Calculated properties

Q: What does LDA give for AlAs3Ga3Sb (Cm) (under uniaxial strain of -0.8% in the [001] direction) (remark: doubtful: the gap is so narrow that the bands may be inverted)?
A: The hole mass (harmonic mean over directions) is 0.069 m_e.

Task: estimate the r2SCAN+D3(BJ) result for Si3C (P-4m2) (+3.6% biaxial strain in the (001) plane).
Answer: density of states within about 0.2 eV of the Fermi level 0.050 states/eV per atom

Task: estimate the MACE-MPA-0 (machine-learned potential) result for CuPt-ordered InGaP2 (R3m) (at 1 GPa).
Answer: lowest optical phonon at the zone centre (negative if imaginary) 67.01 cm⁻¹

Q: What does PET-OMat-S (machine-learned potential) give for ReV4W3Zr4 (C2/m)?
A: The volume is 17.5 Å³/atom.

Q: What does PBE+D3(BJ) give for Nb3ReS4Se4 (P3m1) (at 4 GPa)?
A: The theoretical band gap is 0.00 eV.

Q: What does revTPSS give for CuAu-type As2GaIn?
A: The volume is 25.6 Å³/atom.

Q: What does PBEsol give for GaAlO3 (I4/mcm) (at 16 GPa)?
A: The lattice constant a is 5.056 Å, the lattice constant c is 6.765 Å, the density is 5.557 g/cm³, the mean distance to the nearest neighbour is 1.844 Å and the mean distance from the Ga site to its 4 nearest neighbours is 2.057 Å.

Task: estimate the SevenNet-0 (machine-learned potential) result for MnNi2Sb (P63/mmc).
Answer: bulk modulus 119 GPa

Q: What does AM05 give for Al4GaP5 (I-4) (remark: doubtful: it includes the strain energy of another functional's geometry)?
A: The formation energy is -0.50 eV/atom.

Q: What does vdW-DF-C09 give for MoSSe (P-6m2) (+3% isotropic strain within the (0001) plane)?
A: The energy relative to the unstrained cell is 24.79 meV/atom and the mean in-plane stress, positive in tension is 6.696 GPa.

Task: estimate the LDA+U result for NbO6Sr2Ti (P4/mmm) (under uniaxial strain of +1.6% in the [110] direction).
Answer: density of states within about 0.2 eV of the Fermi level 0.197 states/eV per atom

Q: What does PBEsol give for Fe4N (tetrairon mononitride) (Pm-3m) (under uniaxial strain of +1% in the [001] direction) (remark: doubtful)?
A: The density of states within about 0.2 eV of the Fermi level is 1.239 states/eV per atom.

Task: estimate the PBE result for HfH2 (Fm-3m) (on the lattice of TiH2) (remark: without LO-TO splitting).
Answer: highest zone-center phonon frequency 1577 cm-1

Task: estimate the PBE result for Ge2N4Si (I-42d) (-2% isotropic strain within the (001) plane).
Answer: volume 10.9 Å³/atom

Q: What does PBE give for MoCu5 (P6322)?
A: The formation energy is 0.29 eV/atom.

Task: estimate the PBEsol result for ScF3 (P-3m1).
Answer: density 3.553 g/cm³
Experimentally, ScF3 (rhombohedral) has a density of 2.5 g/cm³.

Q: What does PBE give for beta-quartz germanium oxide (P = 6 GPa) (remark: doubtful)?
A: The theoretical band gap is 3.41 eV.
In experiments on GeO2 (rutile, P42/mnm) at ambient pressure, the band gap is 4.68 eV.

Task: estimate the PET-OMat-S (machine-learned potential) result for W (wolfram) (Im-3m).
Answer: volume 16.2 Å³/atom
Experimentally, W (Im-3m) has a volume of 15.85 Å³/atom (diffraction).

Task: estimate the PBEsol result for rock-salt GeSe (Fm-3m) (at 3 GPa).
Answer: lattice constant a 5.480 Å, density 6.118 g/cm³, mean distance to the nearest neighbour 2.740 Å, shortest distance from Se to its first shell of neighbours 2.740 Å, longest distance from Se to its first shell of neighbours 2.740 Å and change in volume -3.945 %
Experimentally, GeSe (high-temperature cubic B1, Fm-3m) at ambient pressure has a = 5.73 Å. Experimentally, GeSe (orthorhombic, Pnma) at ambient pressure has a density of 5.52 g/cm³.

Q: What does r²SCAN give for C7Ge (P-43m) (-1% isotropic strain within the (001) plane)?
A: The hole mass (harmonic mean over directions) is 0.326 m_e, the energy relative to the unstrained cell is 3.662 meV/atom and the mean in-plane stress, positive in tension is -8.353 GPa.

Task: estimate the PET-OMat-S (machine-learned potential) result for Al5Co (P2/m) (-1% isotropic strain within the (001) plane).
Answer: energy relative to the unstrained cell 1.308 meV/atom and mean in-plane stress, positive in tension -1.466 GPa

Q: What does PBEsol give for a sheet of GeSSe?
A: The work function is 5.68 eV.

Task: estimate the PBEsol result for double perovskite strontium gallium tantalate (Fm-3m) (+1% isotropic strain within the (110) plane).
Answer: volume 12.4 Å³/atom
In experiments on unstrained Sr2GaTaO6 (I4/m), the volume is 12.27 Å³/atom (298 K, diffraction).

Q: What does PBE give for Ca2Ge (dicalcium germanide) (Fm-3m)?
A: The lowest optical phonon at the zone centre (negative if imaginary) is 156.0 cm⁻¹.

Q: What does PBEsol give for Ga2In2N3Sb (Pm)?
A: The mean distance from the N site to its 4 nearest neighbours is 2.100 Å.

Task: estimate the PBEsol result for Hg2STe (Pmmn).
Answer: volume 23.7 Å³/atom

Task: estimate the PW91 result for simple cubic elemental silicon.
Answer: highest zone-centre vibration of the computed cell 235.4 cm⁻¹

Q: What does PBEsol give for Cu2HfSi4Zr (P4mm)?
A: The density of states within about 0.2 eV of the Fermi level is 0.395 states/eV per atom.

Q: What does optB86b-vdW give for MoNbSe4 (Pmma) (P = 2 GPa) (remark: doubtful)?
A: The density of states within about 0.4 eV of the Fermi level is 0.515 states/eV per atom.

Task: estimate the r²SCAN result for Ge9C (Cm) (+3% biaxial strain in the (010) plane, other dimensions held).
Answer: theoretical band gap 0.00 eV

Task: estimate the revPBE result for rock-salt HfN (Fm-3m).
Answer: elastic constant C44 113.5 GPa, Poisson's ratio (Hill average) 0.259, longitudinal speed of sound in a polycrystal 5.841 km/s, transverse speed of sound in a polycrystal 3.332 km/s and elastic Debye temperature 483.6 K
Experiment gives it a C44 of 150 GPa (295 K, neutron scattering), a Poisson's ratio of 0.25 (cubic) and a Debye temperature of 421 K (B1, calorimetric, computed per mole of metal atoms, not per mole of all atoms, low-temperature specific heat).

Q: What does MACE-MPA-0 (machine-learned potential) give for In2MgPSb (P63mc)?
A: The lowest optical phonon at the zone centre (negative if imaginary) is 23.82 cm⁻¹.